Computed values

Crystal  Space group  Theory  Debye temperature (elastic) [K]  experimental value
Ni₃In  I4/mmm, No. 139  DFT-PBEsol  351.6  Ni3In (P63/mmc): Debye temperature = 297 K (single crystal, calorimetric, low-temperature specific heat)
Ba₂LaTaO₆  C2/m, No. 12  DFT-PBEsol  330.5  -
Mg2Al3In3  C222  PET-OMat-S (machine-learned potential)  184.3  -
Sr4P2ClBr  P2/m  DFT-PBEsol  251.6  -
ordered In₀.₇₅Al₀.₂₅As₀.₇₅Sb₀.₂₅  Pm, No. 6  PET-MAD-S 1.6 (machine-learned potential)  239.2  -
In₃Ga₃SbAs₅  Pmm2, No. 25  PET-OMAD-S (machine-learned potential)  249.3  -
Ba₃In₂O₅Se  P4/mmm, No. 123  DFT-PBEsol  292.2  -
Sr₄MgTe₅  I4/mmm, No. 139  DFT-PBEsol  216.2  -
NbB  Pnma, No. 62  DFT (r2SCAN)  769.3  NbB (Cmcm): Debye temperature = 566 K (calorimetric, traces of Nb3B2, low-temperature specific heat)
ScInOSe₂  P4/nmm, No. 129  DFT-PBEsol  250.1  -
Y₂ZnIn  P4/mmm, No. 123  hybrid DFT (HSE06)  290.4  -
Sc₂TiSnO₇  Cm, No. 8  DFT-PBEsol  456.4  -
BaSr2La  P4/mmm  DFT-PBEsol  112.0  -
Mg4PAsI2  P2/m  PET-MAD-S 1.6+D3(BJ) (machine-learned potential)  301.2  -
cotunnite-type CaF₂  -  DFT-PBEsol  439.2  CaF2 (fluorite, Fm-3m): Debye temperature = 470 K
CaTaO3  P4/mbm  DFT-PBEsol  474.9  -
Al₅N₂As₃  Imm2, No. 44  DFT-PBEsol  485.4  -
Ca₂AlF₈  C2/m, No. 12  hybrid DFT (HSE06)  424.1  -
MgSc₂Se  R-3m, No. 166  hybrid DFT (HSE06)  337.8  -
ordered Ba₃Sn₀.₅Ge₀.₅O  Fm-3m, No. 225  MACE-MPA-0 (machine-learned potential)  216.5  -
Rb3KSe2  P-4m2  DFT-PBEsol  148.1  -
TaNbFe  Imma, No. 74  DFT (r2SCAN)  330.4  -
IrTaO₄  I4₁md, No. 109  DFT-PBEsol  428.7  -
Sc₄Sb₃Se  Pmm2, No. 25  DFT-PBEsol  322.7  -